Calculated properties

Task: estimate the DFT (PBEsol) result for CuAu-type NaBi (110) (9.6 Å film).
Answer: mean NN distance 3.246 Å, z_max − z_min of the slab's atomic positions 7.600 Å and shortest interatomic distance 3.141 Å

Q: What does MACE-MPA-0 (machine-learned potential) give for hcp Ru (101̄0) [P6₃/mmc, no. 194] (18.6 Å film)?
A: The specific surface energy is 2.87 J m-2.

Task: estimate the HSE06 hybrid DFT result for the (001) surface of α-cristobalite-like CO2 [P41212] (5.6 Å film).
Answer: VBM depth below vacuum 10.48 eV

Q: What does DFT (PBEsol) give for ScAlN₂ (110) [P4/mmm, no. 123] (15.0 Å film)?
A: The EA is 2.60 eV.

Task: estimate the DFT (PBEsol) result for a B_C center in NbC [I4/mmm, no. 139] (under +1.6% of biaxial strain in the (001) plane, 1 in 16).
Answer: a 3.196 Å, lattice parameter c 4.431 Å, ⟨d_NN⟩ (dopant site, 6-fold coordination) 2.269 Å and volume change per atom 0.152 %

Q: What does r2SCAN meta-GGA give for Ta₅NbN₆ (101̄0) [P6̄2m, no. 189] (13.5 Å film)?
A: The workfunction is 4.64 eV.

Q: What does DFT (PBEsol) give for the (100) surface of NbNiAl2 [I-4m2] (5.7 Å film)?
A: The workfunction is 4.29 eV.

Task: estimate the rVV10 result for diamond (C).
Answer: volume 5.8 Å^3/atom
Experimentally, it has a volume of 5.67 Å³/atom (293 K, diffraction).